Calculations on fcc Co with DFT-PBE yield a second-order elastic constant C12 of 171.1 GPa, a second-order elastic constant C44 of 143.1 GPa, a largest local magnetic moment (spin contribution) of 1.680 μB, a shear sound speed (polycrystalline) of 3.357 km/s and an elastic-constant Debye temperature TD of 503.2 K. As measured, it has a C12 of 160 GPa (298 K), a C44 of 92 GPa (298 K) and a Debye temperature of 410 K (cubic). As measured, Co (cubic close-packed (fcc), nanocrystalline, Fm-3m) has an ordered moment of 1.8 μB (film, 21.6 nm, for Co, 300 K, SQUID magnetometry). As measured, Co (hcp, P63/mmc) has a transverse speed of sound of 3037 m/s, or 3.037 km/s (polycrystal). Calculations on MnTe in P63/mmc (at 3 GPa) with DFT (r2SCAN) yield an electronic DOS in a window of about ±0.2 eV centered on the Fermi energy of 0.441 states/eV per atom, an average Fermi velocity of 5.719 10⁵ m/s, a spin polarisation of the electronic states near the Fermi level of 29.58 % and a largest local magnetic moment (spin contribution) of 4.102 μB. When MnTe (NiAs type, P63/mmc) at ambient pressure is measured, the ordered moment is 5 μB (for Mn).